r2SCAN gives TmScTeS2 in #44 a volume of 27.0 Å³ per atom.
r2SCAN+U predicts that V2O3 in #15 has a volume of 10.1 Å³ per atom. In the lab, it shows a volume of 10.01 Å³/atom (diffraction).